Simulation summary

crystal  symmetry  system  theory  remark  result  experiment
SnSe2  -  neutral Sn vacancy in a sheet, 36-atom cell, Se-rich  MACE-MPA-0+D3(BJ) (machine-learned potential)  -  formation enthalpy 2.5 eV  -
Ti₂CO  R3̄m  phosphorus at the carbon position (PC), 1 out of 7  PBE  doubtful: it includes the strain energy of another functional's geometry  ΔE_sub 2.0 eV  -
CaSO4  P6222  neutral S interstitial, 36-atom cell, from the pure elements  PBE  doubtful: it includes the strain energy of another functional's geometry  formation enthalpy 2.1 eV  -
GeHf₂N₄  Pm  -  PBEsol  -  calculated band gap 1.4 eV  -
SnGe₄C  P3m1  -  PW91  -  calculated band gap 0.0 eV  -
kesterite CZTS  -  antimony at the zinc position (SbZn), doped at 1 in 4, biaxially strained by -1.6% in the (001) plane  PBEsol  -  a-axis lattice constant 5.297 Å; lattice parameter c 11.23 Å; average distance from the dopant site to its 4 nearest neighbors 2.632 Å; ΔV/V (per-atom volumes) 2.240 %  -
titanium niobium oxide TiNbO₄  I4̄m2  -  PBEsol  -  average volume per atom 12 Å3/atom  -
MoSi2-type Au₂Al(110) slab  -  4.7 Å slab  PBE  -  density of electronic states g(E) within roughly 0.2 eV on either side of the Fermi level 0.372 states/eV per atom  -
SnGeSi₁₄  P4̄2m  -  PBE  -  calculated largest eigenvalue gap in the neighborhood of the Fermi level 0.326 eV; calculated HOMO-LUMO gap 0.326 eV  -
LiFeP  P4/nmm  -  SCAN  doubtful: it includes the strain energy of another functional's geometry  ΔH_f -0.6 eV atom⁻¹  -
Ga3P3H2  R3m  sheet, 1 layer  LDA  doubtful  valence band maximum below the vacuum level 3.7 eV  -
gallium(II) sulfide (GaS)  R3̄m  neutral sulfur monovacancy (VS), (0001)-oriented, in-plane biaxial strain of +2.4%, supercell size 52 atoms  HSE03  -  calculated largest eigenvalue gap in the neighborhood of the Fermi level 1.239 eV; calculated HOMO-LUMO gap 1.239 eV  GaS (3-layer polytype, R-3m): band gap = 2.55 eV (film, room-temperature photoluminescence)